We ran HSE06 on CsHfPS5 (#2) and found that its theoretical least direct gap is 3.11 eV, its theoretical band gap with spin-orbit coupling is 2.98 eV and its theoretical least direct gap with spin-orbit coupling is 3.11 eV. When BiWO4F (#12) is calculated with HSE06, the theoretical least direct gap is 5.51 eV, the theoretical band gap with spin-orbit coupling is 4.77 eV and the theoretical least direct gap with spin-orbit coupling is 4.88 eV. When CuAmF6 (#225) is calculated with HSE06, the theoretical least direct gap is 2.42 eV. We ran r2SCAN on β-BiB3O6 (P21/c) and found that its theoretical least direct gap is 4.87 eV and its theoretical band gap with spin-orbit coupling is 3.76 eV. In the lab, BiB3O6 (C2) shows a band gap of 4.55 eV (single crystal). When MnTi4(PO4)6 (#148) is calculated with HSE06, the theoretical least direct gap is 4.15 eV. We ran HSE06 on BaCa(O2)2 (#2) and found that its theoretical least direct gap is 4.64 eV and its theoretical band gap with spin-orbit coupling is 4.64 eV. We ran HSE06 on Rh2Se2BrCl (#8) and found that its theoretical least direct gap is 1.80 eV and its theoretical band gap with spin-orbit coupling is 1.78 eV. We ran r2SCAN+U on CaUO3 (Pmma) and found that its theoretical least direct gap is 1.34 eV and its theoretical band gap with spin-orbit coupling is 1.21 eV.